Simulation summary

With HSE, we obtain for AsPO₅ in C2/c an ε∞ of 3.16, a refractive index of 1.78, a birefringence Δn of 0.064, an electronic zero-frequency reflectivity R(0) of 0.078 and an αel of 7.43 Å³ per formula unit. With HSE, we obtain for heterogenite (cobalt oxyhydroxide) in R3̄m an ε∞ of 4.89, a refractive index of 2.21, a birefringence Δn of 0.226, an electronic zero-frequency reflectivity R(0) of 0.142 and an αel of 4.09 Å³ per formula unit. With HSE, we obtain for lanthanum aluminate in I4/mcm an ε∞ of 4.18, a refractive index of 2.04, a birefringence Δn of 0.021, an electronic zero-frequency reflectivity R(0) of 0.118 and an αel of 6.70 Å³ per formula unit. Experimentally, LaAlO3 (R-3c) has a refractive index of 2 (at 1240 nm, spectroscopic ellipsometry). Experimentally, LaAlO3 (phase not stated) has an electronic permittivity of 4. Calculations on Eu₂BN₂Br in R3̄m with PBEsol+U yield an ε∞ of 4.24, an ionic contribution to the dielectric constant of 4.47, a refractive index of 2.06, a birefringence Δn of 0.074, an electronic zero-frequency reflectivity R(0) of 0.120 and an αel of 15.4 Å³ per formula unit. With r2SCAN and r2SCAN+rVV10, we obtain for La₃NTe₃ in C2/m an ε∞ of 8.14, an ionic contribution to the dielectric constant of 15.0, a refractive index of 2.85, a birefringence Δn of 0.128, an electronic zero-frequency reflectivity R(0) of 0.231 and an αel of 37.1 Å³ per formula unit. Calculations on NaGe₂VO₆ in C2/c with HSE yield an ε∞ of 3.39, a refractive index of 1.84, a birefringence Δn of 0.056, an electronic zero-frequency reflectivity R(0) of 0.087 and an αel of 12.2 Å³ per formula unit. Calculations on TiMnCoGe in F4̄3m with HSE yield an ε∞ of 21.7, a refractive index of 4.65, a birefringence Δn of 0.000, an electronic zero-frequency reflectivity R(0) of 0.418 and an αel of 10.0 Å³ per formula unit. Calculations on samarium formate in R3m with HSE yield an ε∞ of 2.84, a refractive index of 1.69, a birefringence Δn of 0.018, an electronic zero-frequency reflectivity R(0) of 0.065 and an αel of 11.6 Å³ per formula unit. Calculations on Tl₂CdGeTe₄ in I4̄2m with r2SCAN and r2SCAN+rVV10 yield an ε∞ of 11.9, an ionic contribution to the dielectric constant of 14.3, a refractive index of 3.45, a birefringence Δn of 0.089, an electronic zero-frequency reflectivity R(0) of 0.303 and an αel of 47.4 Å³ per formula unit. With HSE, we obtain for 51R-SiC in R3m an ε∞ of 6.45, a refractive index of 2.54, a birefringence Δn of 0.038, an electronic zero-frequency reflectivity R(0) of 0.189 and an αel of 3.18 Å³ per formula unit. In the lab, SiC (moissanite, P63mc) shows a refractive index of 2.69 (single crystal). In the lab, SiC (phase not stated) shows an electronic permittivity of 6.7 (table mostly at 300 K). In the lab, SiC (α (4H or 6H)) shows a size of the birefringence of 0.043 (single crystal, at 589 nm). With HSE, we obtain for Sr₃Mn₂VO₉ in P2/c an ε∞ of 8.16, a refractive index of 2.86, a birefringence Δn of 0.585, an electronic zero-frequency reflectivity R(0) of 0.232 and an αel of 28.8 Å³ per formula unit. Calculations on hexagonal BaBr2 in P-62m with r2SCAN and r2SCAN+rVV10 yield an ε∞ of 3.51, an ionic contribution to the dielectric constant of 6.71, a refractive index of 1.87, a birefringence Δn of 0.026, an electronic zero-frequency reflectivity R(0) of 0.092 and an αel of 10.9 Å³ per formula unit. Experiment gives BaBr2 (orthorhombic, Pnma) a refractive index of 1.75 (at 589 nm). With HSE, we obtain for TiSn₄O₁₀ in P1̄ an ε∞ of 4.26, a refractive index of 2.06, a birefringence Δn of 0.139, an electronic zero-frequency reflectivity R(0) of 0.120 and an αel of 21.9 Å³ per formula unit. With HSE, we obtain for SrCaMgSi2O7 in P21 an ε∞ of 2.65, a refractive index of 1.63, a birefringence Δn of 0.012, an electronic zero-frequency reflectivity R(0) of 0.057 and an αel of 13.5 Å³ per formula unit. With r2SCAN+U and HSE06, we obtain for Sr2NiUO6 in P21/c an ε∞ of 4.16, an ionic contribution to the dielectric constant of 9.45, a refractive index of 2.04, a birefringence Δn of 0.015, an electronic zero-frequency reflectivity R(0) of 0.117 and an αel of 16.7 Å³ per formula unit. Calculations on BiScO₄ in P2/c with r²SCAN yield an ε∞ of 5.42, an ionic contribution to the dielectric constant of 12.3, a refractive index of 2.33, a birefringence Δn of 0.166, an electronic zero-frequency reflectivity R(0) of 0.159 and an αel of 10.8 Å³ per formula unit. Calculations on α-gallium oxyhydroxide in Pnma with HSE yield an ε∞ of 3.37, a refractive index of 1.83, a birefringence Δn of 0.007, an electronic zero-frequency reflectivity R(0) of 0.087 and an αel of 3.45 Å³ per formula unit. As measured, it has a refractive index of 1.827 (at 589 nm). Calculations on double perovskite La₂CoTiO₆ with HSE yield an ε∞ of 4.88, a refractive index of 2.21, a birefringence Δn of 0.022, an electronic zero-frequency reflectivity R(0) of 0.142 and an αel of 16.7 Å³ per formula unit. With HSE, we obtain for BaW2O6 in C2/m an ε∞ of 4.20, a refractive index of 2.05, a birefringence Δn of 0.484, an electronic zero-frequency reflectivity R(0) of 0.118 and an αel of 17.4 Å³ per formula unit. With r²SCAN, we obtain for Zn₂TiF₈ in C2/m an ε∞ of 2.63, an ionic contribution to the dielectric constant of 8.23, a refractive index of 1.62, a birefringence Δn of 0.069, an electronic zero-frequency reflectivity R(0) of 0.056 and an αel of 10.9 Å³ per formula unit. Calculations on Zr₂TiPt₄Sb₄ in I4̄2m with HSE yield an ε∞ of 15.6, a refractive index of 3.94, a birefringence Δn of 0.088, an electronic zero-frequency reflectivity R(0) of 0.355 and an αel of 49.1 Å³ per formula unit. Calculations on L-Mg₂NF with r²SCAN yield an ε∞ of 3.43, an ionic contribution to the dielectric constant of 6.76, a refractive index of 1.85, a birefringence Δn of 0.056, an electronic zero-frequency reflectivity R(0) of 0.089 and an αel of 4.68 Å³ per formula unit. With HSE, we obtain for Zn3CoFe8O16 in P-4m2 an ε∞ of 4.83, a refractive index of 2.20, a birefringence Δn of 0.011, an electronic zero-frequency reflectivity R(0) of 0.140 and an αel of 40.4 Å³ per formula unit. Calculations on rubidium periodate in I4₁/a with HSE yield an ε∞ of 2.49, a refractive index of 1.58, a birefringence Δn of 0.018, an electronic zero-frequency reflectivity R(0) of 0.050 and an αel of 9.06 Å³ per formula unit. Measurements on it find a refractive index of 1.621 (powder, at 589 nm, along c, grain immersion in white light).